Computed values

compound, space group, case, experiment, method, result
Ba2Te7O16, C2, -, -, PBE0, calculated band gap 4.71 eV
tetragonal AgZn2BO4, "I-42m, no. 121", -, -, "AMSET without the carriers' screening of phonons (r2SCAN's bands fitted to HSE06's, with spin-orbit coupling)", mobility of holes at 600 K by AMSET 2 cm²/(V s); peak power factor with holes at 600 K by AMSET 6.5 μW/(cm K²); Seebeck coefficient with 10¹⁹ holes per cm³ at 600 K by AMSET 532 μV/K; peak figure of merit with holes at 600 K for an assumed lattice 0.33; mobility of holes at 600 K by AMSET along the second-best axis 3 cm²/(V s); rate at which polar phonons scatter holes in the pure crystal at 600 K 437.9 per ps
monoclinic Ag3HgPO4, "C2, no. 5", -, -, HSEsol, calculated least direct gap 0.59 eV; density 7.82 g/cm³; energy above competing phases 23 meV/atom
tetragonal MgBeTe2, "I-42d, no. 122", temperature: 300, -, r2SCAN+rVV10, lattice thermal conductivity along c at 300 K by the Boltzmann equation in r2SCAN 14.21 W/(m K)
trigonal Cu2AlRhO4, "P-3m1, no. 164", -, -, r2SCAN+U, energy of formation -1.60 eV per atom
MgCoAl4, Cmcm, -, -, r2SCAN meta-GGA, net moment 0.00 μB per atom
AgInTe2, Pna21, -, AgInTe2 (I-42d): volume 33.02 Å³/atom (diffraction), r2SCAN+rVV10, volume 33.5 Å³ per atom
monoclinic VWO4, "Pc, no. 7", -, -, r2SCAN+U+rVV10, net moment 0.50 μB per atom
MgGeP2, I-42d, (102) surface, -, r2SCAN meta-GGA, surface energy 0.84 J/m²
tetragonal Na5Sn2Bi, "P4/mmm, no. 123", -, -, r2SCAN+rVV10, bulk modulus 26 GPa
monoclinic KVCl6, "C2/c, no. 15", -, -, r2SCAN meta-GGA, electronic permittivity 5.88
cubic ZnAl2S4, "Fd-3m, no. 227", -, band gap 3.42 eV (spinel), HSE06 hybrid DFT, calculated band gap 3.43 eV